Simulation summary

When Fe2OsB3 [R32] is calculated with PET-OMat-S (machine-learned potential), the G_VRH is 158.6 GPa, the Young's modulus E in the Hill approximation is 403.8 GPa, the C11 is 451.6 GPa, the C12 is 184.5 GPa, the C13 is 209.4 GPa and the C33 is 587.2 GPa.

We ran r2SCAN on InAsO4 [P2_1/c] and found that its G_VRH is 105.4 GPa, its Young's modulus E in the Hill approximation is 268.4 GPa, its ν (Hill average) is 0.273, its vL (polycrystal) is 7.203 km/s and its transverse sound velocity vt of the polycrystalline aggregate is 4.024 km/s.

When CsYbBr3 [Pm-3m] is calculated with PBEsol, the G_VRH is 14.04 GPa, the Young's modulus E in the Hill approximation is 35.58 GPa, the C11 is 59.61 GPa, the C12 is 8.46 GPa, the C44 is 9.17 GPa and the ν (Hill average) is 0.268.

When Sc3BiO [Pm-3m] (on the lattice of Sc3InO) is calculated with MACE-MPA-0 (machine-learned potential), the G_VRH is 37.66 GPa, the Young's modulus E in the Hill approximation is 101.6 GPa, the C11 is 150.4 GPa, the C12 is 92.91 GPa, the C44 is 45.12 GPa and the ν (Hill average) is 0.349.

When Cd6Zn [R-3] is calculated with SevenNet-l3i5 (machine-learned potential), the G_VRH is 6.28 GPa, the Young's modulus E in the Hill approximation is 17.79 GPa, the C11 is 69.19 GPa, the C12 is 47.75 GPa, the C13 is 28.88 GPa and the C33 is 28.57 GPa.

When Sc2BiSb [P-6m2] is calculated with MACE-MPA-0 (machine-learned potential), the G_VRH is 36.85 GPa, the Young's modulus E in the Hill approximation is 92.14 GPa, the largest normal-mode wavenumber at the simulation cell's Brillouin-zone center is 230.4 cm^-1, the total energy with respect to the P3m1 configuration with 25% unlike-atom pairs is -0.373 meV per atom, the ν (Hill average) is 0.250 and the vL (polycrystal) is 4.108 km/s.

When NaCuS [P6_3/mmc] is calculated with PET-MAD-S 1.6 (machine-learned potential), the G_VRH is 31.94 GPa, the Young's modulus E in the Hill approximation is 79.43 GPa, the ν (Hill average) is 0.244, the vL (polycrystal) is 5.025 km/s, the transverse sound velocity vt of the polycrystalline aggregate is 2.926 km/s and the elastic-constant Debye temperature TD is 371.5 K.

We ran PET-OMat-S (machine-learned potential) on Sc4SnAsTe2 [P2/m] (in the unit cell of Sc4GeAsTe2) and found that its G_VRH is 38.13 GPa, its Young's modulus E in the Hill approximation is 98.60 GPa, its ν (Hill average) is 0.293, its vL (polycrystal) is 4.819 km/s, its transverse sound velocity vt of the polycrystalline aggregate is 2.608 km/s and its elastic-constant Debye temperature TD is 303.5 K.

When Ag2ScTlS4 [I-4] is calculated with PET-OMat-S (machine-learned potential), the G_VRH is 9.54 GPa, the Young's modulus E in the Hill approximation is 26.92 GPa, the C11 is 57.59 GPa, the C12 is 47.76 GPa, the C13 is 47.37 GPa and the C33 is 57.71 GPa.

We ran MACE-MPA-0 (machine-learned potential) on BaPdO3 [P6_3mc] and found that its G_VRH is 28.33 GPa, its Young's modulus E in the Hill approximation is 73.74 GPa, its C11 is 105.2 GPa, its C12 is 40.30 GPa, its C13 is 27.93 GPa and its C33 is 160.1 GPa.

We ran MACE-MPA-0 (machine-learned potential) on SrPbO2 [P-3m1] and found that its G_VRH is 24.92 GPa, its Young's modulus E in the Hill approximation is 67.45 GPa, its C11 is 111.2 GPa, its C12 is 77.63 GPa, its C13 is 34.86 GPa and its C33 is 174.7 GPa.

When ZrTa3Si3Ge [Pm] is calculated with PET-OMat-S (machine-learned potential), the G_VRH is 75.73 GPa, the Young's modulus E in the Hill approximation is 197.4 GPa, the ν (Hill average) is 0.303, the vL (polycrystal) is 5.160 km/s, the transverse sound velocity vt of the polycrystalline aggregate is 2.741 km/s and the elastic-constant Debye temperature TD is 359.7 K.

When cubic Sc3In is calculated with SevenNet-0 (machine-learned potential), the G_VRH is 12.43 GPa, the Young's modulus E in the Hill approximation is 35.05 GPa, the C11 is 76.68 GPa, the C12 is 58.80 GPa, the C44 is 15.50 GPa and the ν (Hill average) is 0.410.

When MgIr2Ge2 [Pmmn] is calculated with PET-MAD-S 1.6 (machine-learned potential), the G_VRH is 42.63 GPa, the Young's modulus E in the Hill approximation is 115.6 GPa, the ν (Hill average) is 0.356, the vL (polycrystal) is 4.116 km/s, the transverse sound velocity vt of the polycrystalline aggregate is 1.947 km/s and the elastic-constant Debye temperature TD is 256.9 K.

We ran MACE-MPA-0 (machine-learned potential) on LiLuPtGe [F-43m] and found that its G_VRH is 50.10 GPa, its Young's modulus E in the Hill approximation is 132.5 GPa, its C11 is 164.3 GPa, its C12 is 104.2 GPa, its C44 is 70.60 GPa and its ν (Hill average) is 0.322.

We ran r2SCAN on Ag2Te3 [Fdd2] and found that its G_VRH is 9.06 GPa, its Young's modulus E in the Hill approximation is 24.22 GPa, its ν (Hill average) is 0.336, its vL (polycrystal) is 2.396 km/s, its transverse sound velocity vt of the polycrystalline aggregate is 1.190 km/s and its elastic-constant Debye temperature TD is 126.5 K.

When TiAgCuAl [F-43m] (in the unit cell of ScAgCuAl) is calculated with PET-OMat-S (machine-learned potential), the G_VRH is 26.49 GPa, the Young's modulus E in the Hill approximation is 72.22 GPa, the C11 is 99.42 GPa, the C12 is 82.31 GPa, the C44 is 53.80 GPa and the ν (Hill average) is 0.363.

When CsTlCu2Br4 [I222] is calculated with PET-MAD-S 1.6+D3(BJ) (machine-learned potential), the G_VRH is 4.94 GPa, the Young's modulus E in the Hill approximation is 13.09 GPa, the ν (Hill average) is 0.326, the vL (polycrystal) is 1.967 km/s, the transverse sound velocity vt of the polycrystalline aggregate is 0.999 km/s and the elastic-constant Debye temperature TD is 104.0 K.

We ran SevenNet-l3i5 (machine-learned potential) on MgCd2Sn2Te5 [R-3m] and found that its G_VRH is 14.49 GPa, its Young's modulus E in the Hill approximation is 39.04 GPa, its C11 is 63.67 GPa, its C12 is 32.12 GPa, its C13 is 32.12 GPa and its C33 is 63.88 GPa.

When rock-salt LiH is calculated with PET-OMat-S (machine-learned potential), the G_VRH is 40.10 GPa, the Young's modulus E in the Hill approximation is 89.08 GPa, the C11 is 82.81 GPa, the C12 is 15.79 GPa, the C44 is 45.21 GPa and the ν (Hill average) is 0.111. In the lab, it shows a shear modulus of 35.6 GPa (powder, ultrasonic pulse-echo), a Young's modulus of 77.6 GPa (powder, ultrasonic pulse-echo), a C11 of 66.33 GPa (single crystal, 298 K, natural Li isotopes, adiabatic), a C12 of 14.93 GPa (B1, single crystal, 298 K), a C44 of 42.4 GPa (single crystal, ultrasonic sound velocity) and a Poisson's ratio of 0.106 (isotropic average of measured elastic constants).

We ran PBEsol on Y2CN2O2 [P6_3/mmc] and found that its G_VRH is 28.89 GPa, its Young's modulus E in the Hill approximation is 80.69 GPa, its C11 is 194.3 GPa, its C12 is 93.71 GPa and its C13 is 88.67 GPa.

When Zn2Pb2As3P [C2] is calculated with PET-OMat-S (machine-learned potential), the G_VRH is 24.52 GPa, the Young's modulus E in the Hill approximation is 63.04 GPa, the ν (Hill average) is 0.285, the vL (polycrystal) is 3.634 km/s, the transverse sound velocity vt of the polycrystalline aggregate is 1.992 km/s and the elastic-constant Debye temperature TD is 220.7 K.

When GaAl2S3 [C2/m] is calculated with SevenNet-0+D3(BJ) (machine-learned potential), the G_VRH is 13.13 GPa, the Young's modulus E in the Hill approximation is 34.88 GPa and the ν (Hill average) is 0.329.

When Zn3GeO4 [P1] is calculated with SevenNet-0 (machine-learned potential), the G_VRH is 24.41 GPa, the Young's modulus E in the Hill approximation is 64.97 GPa, the ν (Hill average) is 0.331, the vL (polycrystal) is 4.565 km/s, the transverse sound velocity vt of the polycrystalline aggregate is 2.296 km/s and the elastic-constant Debye temperature TD is 311.4 K.

We ran MACE-MPA-0+D3(BJ) (machine-learned potential) on CaRhO6Br [P312] (on the lattice of SrRhO6Br) and found that its G_VRH is 25.45 GPa, its Young's modulus E in the Hill approximation is 63.86 GPa, its C11 is 115.3 GPa, its C12 is 41.59 GPa, its C13 is 14.11 GPa and its C33 is 55.84 GPa.

We ran EAM (force field) on Co6PdCu [Pmm2] and found that its G_VRH is 56.01 GPa, its Young's modulus E in the Hill approximation is 151.2 GPa, its ν (Hill average) is 0.350, its vL (polycrystal) is 5.116 km/s, its transverse sound velocity vt of the polycrystalline aggregate is 2.459 km/s and its elastic-constant Debye temperature TD is 362.2 K.

We ran PET-OMat-S (machine-learned potential) on Rb2LaBiSe4 [P2/m] (at a pressure of 1 GPa) and found that its G_VRH is 19.08 GPa, its Young's modulus E in the Hill approximation is 48.54 GPa, its ν (Hill average) is 0.272, its vL (polycrystal) is 3.400 km/s, its transverse sound velocity vt of the polycrystalline aggregate is 1.904 km/s and its elastic-constant Debye temperature TD is 196.9 K.

When HfPtCuIn [F-43m] is calculated with SevenNet-0 (machine-learned potential), the G_VRH is 9.58 GPa, the Young's modulus E in the Hill approximation is 28.19 GPa, the C11 is 162.8 GPa, the C12 is 161.5 GPa, the C44 is 28.76 GPa and the ν (Hill average) is 0.471.

We ran PET-MAD-S 1.6 (machine-learned potential) on ordered Ga2.5Al0.5NAs2 [P3m1] and found that its G_VRH is 42.10 GPa, its Young's modulus E in the Hill approximation is 108.4 GPa, its C11 is 133.3 GPa, its C12 is 67.42 GPa, its C13 is 43.77 GPa and its C33 is 192.4 GPa.

We ran PET-OMat-S (machine-learned potential) on NbCr5 [Cmmm] and found that its G_VRH is 91.46 GPa, its Young's modulus E in the Hill approximation is 239.0 GPa, its ν (Hill average) is 0.306, its vL (polycrystal) is 6.536 km/s, its transverse sound velocity vt of the polycrystalline aggregate is 3.453 km/s and its elastic-constant Debye temperature TD is 492.2 K.

We ran PET-MAD-S 1.6 (machine-learned potential) on HfSnS2Te2 [Imma] and found that its G_VRH is 20.24 GPa, its Young's modulus E in the Hill approximation is 50.83 GPa, its ν (Hill average) is 0.256, its vL (polycrystal) is 3.157 km/s, its transverse sound velocity vt of the polycrystalline aggregate is 1.808 km/s and its elastic-constant Debye temperature TD is 198.0 K.

When Sc2Ni2Zn [Immm] is calculated with PET-OMat-S (machine-learned potential), the G_VRH is 35.69 GPa, the Young's modulus E in the Hill approximation is 96.04 GPa, the ν (Hill average) is 0.345, the vL (polycrystal) is 5.168 km/s, the transverse sound velocity vt of the polycrystalline aggregate is 2.511 km/s and the elastic-constant Debye temperature TD is 333.4 K.